Calculated properties

Task: estimate the hybrid DFT (HSE06) result for In₄ScAlN₆ (P3m1, No. 156) (external pressure of 20 GPa).
Answer: calculated minimum direct energy gap 2.065 eV

Task: estimate the rev-vdW-DF2 result for Sb₄SeTe₅ (P1, No. 1) ((100) biaxial strain, ε_∥ = +3%, ε_⊥ = 0).
Answer: calculated minimum direct energy gap 0.208 eV

Task: estimate the HSEsol result for CdHgSe₂ (R3m, No. 160) (biaxially strained by -1% in the (0001) plane).
Answer: calculated minimum direct energy gap 0.418 eV

Task: estimate the HSE06@PBE result for W₄SSe₇ (Pm, No. 6).
Answer: calculated minimum direct energy gap 1.543 eV

Q: What does hybrid DFT (HSE06) give for SrMgHfTiO₆ (F-43m, No. 216) (lattice fixed to that of BaMgHfTiO₆)?
A: The calculated minimum direct energy gap is 2.848 eV.

Q: What does HSE06@PBE give for KSn2I5 (I4/mcm)?
A: The calculated minimum direct energy gap is 2.286 eV.

Task: estimate the PBEsol0 result for orthorhombic perovskite KNbO₃ (Pm before optimization).
Answer: calculated minimum direct energy gap 5.045 eV

Task: estimate the hybrid DFT (HSE06) result for Ge3S5Se (P3m1).
Answer: calculated minimum direct energy gap 1.226 eV

Q: What does DFT-PBE give for LuCrO3 (R-3) (on the lattice of LaCrO3)?
A: The calculated minimum direct energy gap is 1.590 eV.

Q: What does GW (G0W0 from PBEsol) give for BN (Fmm2, No. 42) (-3% strain applied along the [001] axis)?
A: The calculated minimum direct energy gap is 6.331 eV.
In the lab, BN (hexagonal (layered), P63/mmc) shows a smallest direct gap of 6.42 eV (film, 300 K, photocurrent excitation spectroscopy).

Task: estimate the DFT-PBEsol result for GeSi₃O₈ (C2, No. 5).
Answer: calculated minimum direct energy gap 4.938 eV

Task: estimate the LAK result for Ge₃Hf₃N₈ (P-6, No. 174).
Answer: calculated minimum direct energy gap 2.400 eV

Task: estimate the HSE06@PBE result for AgLi₃H₈N₄ (I-4, No. 82) ((001) biaxial strain, ε_∥ = +3%, ε_⊥ = 0).
Answer: calculated minimum direct energy gap 3.450 eV

Q: What does mBJ give for Pb₂ZrTiO₆ (I4mm, No. 107)?
A: The calculated minimum direct energy gap is 3.221 eV.

Q: What does DFT-PBEsol give for matlockite-type BaFI (-1.5% strain applied along the [110] axis) (remark: doubtful: it relaxed to a cell whose proportions differ from the given one's by over 8%)?
A: The calculated minimum direct energy gap is 3.697 eV.

Q: What does HSE06@PBE give for a two-dimensional (2D) nanosheet of In₂SeS?
A: The calculated minimum direct energy gap is 2.440 eV.

Q: What does DFT-PBE give for PbSnO₃ (I4/m, No. 87)?
A: The calculated minimum direct energy gap is 1.555 eV.
Experiment gives PbSnO3 (Fd-3m) a band gap of 2.8 eV (powder, UV-vis diffuse reflectance).

Task: estimate the DFT-PBEsol result for Sn3N4 (I-43d).
Answer: calculated minimum direct energy gap 0.295 eV
When Sn3N4 (γ, spinel, Fd-3m) is measured, the band gap is 1.6 eV (direct, approximate).

Task: estimate the HSE06@PBE result for sphalerite ZnSe (biaxially strained by -1.5% in the (001) plane).
Answer: calculated minimum direct energy gap 2.404 eV
When unstrained ZnSe (F-43m) is measured, the band gap is 2.7 eV (bulk).

Q: What does DFT (LDA) give for In3Ga3S2Se4 (Cm)?
A: The calculated minimum direct energy gap is 0.553 eV.

Task: estimate the DFT (LDA) result for Ta₂O₅ (Pmm2, No. 25) ((001) biaxial strain, ε_∥ = +1.6%, ε_⊥ = 0).
Answer: calculated minimum direct energy gap 2.500 eV
As measured, unstrained Ta2O5 (Amm2) has a band gap of 4.0 eV (powder, diffuse reflectance).

Task: estimate the HSE06@PBE result for InGaSe₂ (P3m1, No. 156) (biaxially strained by +0.75% in the (0001) plane).
Answer: calculated minimum direct energy gap 1.016 eV

Task: estimate the HSE06@PBE result for MoSeTe (P-3m1) (-2.4% biaxial strain in the (0001) plane).
Answer: calculated minimum direct energy gap 1.659 eV

Q: What does DFT-PBE give for K4AgAuBi2 (C2/m) (-0.5% biaxial strain in the (100) plane)?
A: The calculated minimum direct energy gap is 1.046 eV.

Q: What does HSE06@PBE give for InGaB₂N₄ (P3m1, No. 156)?
A: The calculated minimum direct energy gap is 1.731 eV.

Q: What does r2SCAN0 give for β-GaSe (P63/mmc) (-2.25% biaxial strain in the (0001) plane)?
A: The calculated minimum direct energy gap is 3.273 eV.
Experiment gives unstrained GaSe (P63/mmc) a smallest direct gap of 1.97 eV (powder, diffuse reflectance).

Q: What does HSE06@PBE give for InGaAl₂O₆ (R3, No. 146) (biaxially strained by -1.2% in the (10-10) plane)?
A: The calculated minimum direct energy gap is 5.224 eV.

Q: What does DFT-PBEsol give for ScAlN₂ (C2, No. 5)?
A: The calculated minimum direct energy gap is 1.853 eV.

Q: What does GLLB-SC give for a sheet of Al4TeSe2S (+3% biaxial strain in its plane)?
A: The calculated minimum direct energy gap is 3.114 eV.

Task: estimate the DFT (r2SCAN) result for monoclinic wolframite ScNbO₄ ((001) biaxial strain, ε_∥ = +2%, ε_⊥ = 0).
Answer: calculated minimum direct energy gap 3.885 eV
As measured, unstrained ScNbO4 (monoclinic wolframite-type, P2/c) has a band gap of 4.8 eV (powder, UV-vis diffuse reflectance).

Task: estimate the r2SCANh result for KLaHfTiO₆ (Pmm2, No. 25).
Answer: calculated minimum direct energy gap 3.808 eV

Task: estimate the hybrid DFT (HSE06) result for vacancy-ordered double perovskite Cs2PtCl6 (Fm-3m).
Answer: calculated minimum direct energy gap 3.434 eV
In experiments on it, the optical gap is 2.16 eV (powder).